Simulation summary

Ba$_2$AgO$_4$ in I4/mmm, #139, (100) slab, d$_{slab}$ = 10.3 Å by LDA (remark: doubtful: it includes the strain energy of another functional's geometry) => surface energy 0.98 J/m²
Mg$_3$Si$_2$ in P4/mbm, #127, neutral Mg-site vacancy (V$_{Mg}$) (4-fold site), calculated in a cell of 40 atoms by SCAN+rVV10 => density of states within about 0.4 eV of the Fermi energy 0.254 states/eV per atom
Ca$_3$Pd$_2$Au$_7$ in C2/m, #12, (100) slab, d$_{slab}$ = 4.5 Å by PBEsol => electron work function 4.02 eV
B$_5$P$_2$AsSb$_2$ in R3m, #160, Bi dopant on a Sb site (Bi$_{Sb}$) (site 2 of 2), sublattice concentration 1/6 by optB88-vdW (remark: doubtful: it includes the strain energy of another functional's geometry) => energy of substitution 1.28 eV
Ca$_2$ZnGa$_3$Al$_4$ in P$\bar{4}$m2, #115, neutral Ga-site vacancy (V$_{Ga}$) (4-fold site), 30-atom supercell, referenced to the pure elements by r2SCAN+D4 => formation energy 1.14 eV
PbO in P6$_3$mc, #186, Sb dopant on a Pb site (Sb$_{Pb}$) (site 2 of 2), sublattice concentration 1/16 by TM => calculated widest DOS gap near the Fermi level E$_F$ 1.228 eV, calculated E$_{LUMO}$ − E$_{HOMO}$ 0.000 eV [observed: undoped PbO (tetragonal alpha-PbO, P4/nmm): band gap = 1.9 eV (optical measurement)]
Pd$_4$In$_3$ in R$\bar{3}$, #148, Sn dopant on an In site (Sn$_{In}$), sublattice concentration 1/12 by r²SCAN => energy of substitution 0.20 eV
Th$_3$N$_4$ in R$\bar{3}$m, #166, neutral interstitial N (N$_{i}$), calculated in a cell of 28 atoms by SOGGA (remark: doubtful: the moment doesn't fit the electron count, so bands are partly filled on this k-mesh) => M$_{tot}$ per cell 0.554 μB, largest single-site spin moment (m$_{max}$) 0.093 μB
SrCaAl$_4$Po$_8$ in P422, #89 by PET-MAD-S 1.6 (machine-learned potential) => arithmetic mean of the Voigt and Reuss shear moduli 12.77 GPa, VRH Young's modulus 32.64 GPa, highest Gamma-point phonon wavenumber of the calculated cell 341.2 cm-1, mixing energy relative to SrAl$_2$Po$_4$ and CaAl$_2$Po$_4$ in the I422 structure 0.368 meV per atom, VRH Poisson's ratio 0.278, aggregate compressional wave velocity V$_P$ 2.549 km/s
RhCuAl$_2$ in Fm$\bar{3}$m, #225, neutral Rh-site vacancy (V$_{Rh}$), 32-atom supercell, referenced to the pure elements by HSE06 (remark: doubtful: it includes the strain energy of another functional's geometry) => formation energy 2.60 eV
Ge4C in P-1, Bi substituting for Ge (site 1 of 4), 1 in 24 by GFN1-xTB (tight binding) (remark: doubtful: this method may have relaxed the cell to another structure than the given one) => density of states within about 0.4 eV of the Fermi energy 0.248 states/eV per atom
K$_3$RbCdP$_2$ in R3m, #160 by PBEsol => cell volume per atom 36.2 Å³ per atom
Ti$_2$PdSi$_2$ in C2/m, #12, neutral Si on the Pd site (Si$_{Pd}$), 30-atom supercell, referenced to the pure elements by BEEF-vdW (remark: doubtful: it includes the strain energy of another functional's geometry) => formation energy 1.01 eV
L12 VPd$_3$, In dopant on a vanadium site (In$_{V}$), sublattice concentration 1/8 by PBEsol+DMFT => highest long-lived on-site d-electron moment in the paramagnetic (PM) phase 1.852 μB, maximum equal-time d-shell moment 2.495 μB
TaVN in P3m1, #156, Mo dopant on a Ta site (Mo$_{Ta}$), sublattice concentration 1/9 by MVS => density of states within about 0.4 eV of the Fermi energy 0.542 states/eV per atom
Mg$_2$TaN$_3$ in C2/m, #12 by PBEsol => polycrystalline transverse sound velocity 4.431 km/s, elastic-constant Debye temperature T$_D$ 668.9 K
Ga$_6$P$_5$As in P31m, #157 by PBEsol => elastic stiffness coefficient c$_{13}$ 34.90 GPa, elastic stiffness coefficient c$_{33}$ 182.9 GPa, elastic stiffness coefficient c$_{44}$ 41.16 GPa, VRH Poisson's ratio 0.244, H$_V$ (empirical estimate) 7.652 GPa, aggregate compressional wave velocity V$_P$ 5.848 km/s
wurtzite BN, Cr dopant on a B site (Cr$_{B}$), sublattice concentration 1/24 by DD-RSH-CAM (remark: doubtful) => calculated widest DOS gap near the Fermi level E$_F$ 4.453 eV [observed: undoped BN (hexagonal, P63/mmc): band gap = 5.96 eV (quasi-direct)]
Rh$_2$In$_3$, (0001) slab, thickness ≈ 11 Å, Ga substituted for the outermost In by PBEsol => electron work function 4.72 eV
VPd$_9$Al$_2$ in P4/mmm, #123, In dopant on a Pd site (In$_{Pd}$) (site 1 of 4), sublattice concentration 1/36 by MACE-MPA-0 (machine-learned potential) => energy of substitution -0.16 eV
pyrochlore In$_2$Si$_2$O$_7$, Ge dopant on a Si site (Ge$_{Si}$), sublattice concentration 1/8 by HSE06 => energy of substitution 3.10 eV
IrAg2Zn8 in Immm, (001) surface, 11.3 Å film by OFR2 => calculated band-gap energy 0.00 eV
Fe$_4$As$_4$Te$_3$Se in P1, #1 by mBEEF (remark: doubtful: it includes the strain energy of another functional's geometry) => mixing energy relative to FeAsTe and FeAsSe in the P21/c structure 14.62 meV per atom
PbSnS$_2$ in P2$_1$/c, #14, 2D sheet, 3-layer by HISS => ionisation energy 4.86 eV